First-principles data

Crystal, Space group, Case, Functional, Remark, Result, measured
AlB2-type ZrB2, P6/mmm, at 2.5 GPa, PET-OMAD-S (machine-learned potential), -, average volume per atom 10 Å³ per atom, ZrB2 (P6/mmm) at ambient pressure: volume 10.18 Å³/atom (diffraction)
9R metallic lithium, -, -, DFT-r2SCAN, -, average volume per atom 21 Å³ per atom, "volume 21.06 Å³/atom (20 K, diffraction)"
tetragonal intermetallic NbGa₃, "I4/mmm, tetragonal", "biaxial ε_∥ = +1.5%, (001) plane", DFT-PBEsol, -, lattice parameter along the a axis 3.830 Å; c-axis length 8.622 Å; ρ 7.932 g/cc; mean nearest-neighbour distance 2.708 Å; distance from niobium to the closest atom in its first coordination shell 2.708 Å; maximum distance from Nb to its first-shell neighbors 2.883 Å, "unstrained NbGa3 (TiAl3 type (DO22), I4/mmm): a = 3.79 Å"
CrB-type niobium monoboride, -, +1% uniaxial strain parallel to [010], DFT-PBE, -, D(E) averaged from about 0.2 eV below to about 0.2 eV above E_F 0.244 states/eV per atom; mean Fermi velocity ⟨v_F⟩ 5.873 10⁵ m/s; energy difference ΔE with respect to the unstrained lattice 1.582 meV atom⁻¹; σ_uniaxial (tensile > 0) 4.306 GPa, -
cubic vanadium niobium nitride V₃NbN₄, "Pm3̄m, cubic", -, DFT-PBEsol, -, average volume per atom 9 Å³ per atom, -
tetragonal strontium tungsten selenide SrWSe₄, "I4₁/a, tetragonal", -, DFT-PBEsol, doubtful, "⟨ε_∞⟩ 8.292; n_avg (long-wavelength limit, mean over directions) 2.880", -
tetragonal intermetallic LiCa, "P4/mmm, tetragonal", -, DFT-r2SCAN, doubtful: it includes the strain energy of another functional's geometry, ΔH_mix from the Fm3̄m end members Ca and Li 3.893 meV atom⁻¹, -
CdCl2-type cadmium(II) bromide, "R3̄m, rhombohedral", +4.5% uniaxial strain parallel to [112̄0], PBE+D3(BJ), without LO-TO splitting, ω_max(Γ) 157 1/cm, -
cubic Al1 B3 P4, "P4̄3m, cubic", -, DFT-PBE, doubtful: it includes the strain energy of another functional's geometry, enthalpy of mixing ΔH_mix from the F4̄3m end members BP and AlP 257.6 meV atom⁻¹, -
SnSiO4, I41md, -, SCAN, doubtful: the cell and its end members may not have kept one structure, enthalpy of mixing ΔH_mix from the P42/mnm end members SnO₂ and SiO₂ 143.6 meV atom⁻¹, -
tetragonal zirconium titanium hafnium nitride ZrTiHf₂N₄, "I4̄m2, tetragonal", -, PET-MAD-S 1.6 (machine-learned potential), -, E_form -1.9 eV/atom, -
hexagonal vanadium niobium nitride VNbN₂, "P6̄m2, hexagonal", -, PET-OMAD-S (machine-learned potential), -, E_form -1.3 eV/atom, -